Computed values

rVV10 predicts that xenon tetrafluoride (#87) has a volume of 16 Å³/atom.
DFT-r2SCAN gives cesium hexachlorostannate (#139) (initial structure: P21/c) a volume of 32 Å³/atom. When Cs2SnCl6 (Fm-3m) is measured, the volume is 30.77 Å³/atom (diffraction).
DFT-r2SCAN predicts that Ba2SrPbTe4 (#10) has a volume of 40 Å³/atom.
SevenNet-0 (machine-learned potential) predicts that TlRuCrO6 (P-31c) has a volume of 12 Å³/atom.
DFT-r2SCAN gives LaY5Sb6 (#12) a volume of 31 Å³/atom.
DFT-PBEsol gives Sc2Y2GaSb5 (#166) a volume of 26 Å³/atom.
rev-vdW-DF2 gives B4N2PSb (#160) a volume of 11 Å³/atom.
DFT-PBEsol predicts that InGaAlSb3 (#6) has a volume of 27 Å³/atom.